DFT results

formula; symmetry; case; functional; remark; result; observed
rock-salt GaTe; -; -; optB88-vdW; doubtful; DOS within ~0.4 eV of EF 0.456 states/eV per atom; -
FeRh5Pt4; P4/mmm, #123; -; PBEsol+DMFT; not the ground state; "maximum long-time d-shell magnetic moment in the paramagnetic phase 2.169 μB; largest instantaneous d-electron local moment 2.610 μB"; -
CdAt2; R-3m, #166; 2D form, 2L; HSE06+D3; -; CBM effective mass 0.17 mₑ; -
Sr2In7Ge; P-4m2, #115; neutral Sr self-interstitial (Sr_i), supercell size: 30 atoms; r2SCAN+SOC; -; DOS within ~0.4 eV of EF 0.369 states/eV per atom; -
In4Al4P7As; Pm; -; vdW-DF-cx; -; "theoretical width of the largest electronic gap close to EF 1.230 eV; theoretical gap between the highest occupied and lowest unoccupied levels 1.230 eV"; -
TeO2; Fdd2, #43; -; r2SCAN+rVV10; -; volume per atom 15 Å³ per atom; TeO2 (P41212): volume = 14.70 Å³/atom (diffraction)
La3ScZn4; P4/mmm, #123; neutral Zn-on-La antisite defect (Zn_La) (12-fold site), 32-atom supercell, referenced to the pure elements; HSE06; doubtful: it includes the strain energy of another functional's geometry; defect formation energy 0.3 eV; -
Na2YInI6; R3, #146; neutral vacant Na site (Vac_Na) (site 2 of 2), 30-atom supercell, referenced to the pure elements; HSE06; -; defect formation energy 3.0 eV; -
WAl5; P6322, #182; W-site Fe (Fe_W), sublattice concentration 1/6; PBEsol+DMFT; -; "maximum long-time d-shell magnetic moment in the paramagnetic phase 0.370 μB; largest instantaneous d-electron local moment 1.785 μB"; -
(110)-oriented MgZr3Co2 surface; P4/mmm, #123; 6.5 Å thin film; PBEsol; -; "average nearest-neighbour interatomic distance 2.643 Å; separation of the film's two opposite outermost atomic planes 4.719 Å; minimum nearest-neighbour distance 2.502 Å"; -
(010)-oriented La3Ni4Si2 surface; C2/m, #12; 6.0 Å thin film; HSE06; -; DOS within ~0.2 eV of EF 0.595 states/eV per atom; -
(10-10)-oriented D019 WIr3 surface; -; 19.0 Å thin film; HISS; doubtful; DOS within ~0.2 eV of EF 0.460 states/eV per atom; -
(100)-oriented AgBGeO4 surface; I-4, #82; 12.1 Å thin film; PBEsol; -; ionization energy 5.3 eV; -
ordered InSe0.25S0.75; -; 2D form; rSCAN; doubtful; ionization energy 6.5 eV; -
TiNbNi2; Imma, #74; -; PBEsol; -; "DOS within ~0.4 eV of EF 0.753 states/eV per atom; GH 71.16 GPa; E_Hill 189.5 GPa; frequency of the highest optical mode at Γ in the computed cell 278.1 cm⁻¹; excess enthalpy over a mechanical mixture of P4/nmm TiNi and P4/nmm NbNi -39.44 meV per atom; Poisson's ratio (Hill) 0.332"; -
Ir2SnB2; I4/mmm, #139; -; r²SCAN; -; volume per atom 13 Å³ per atom; -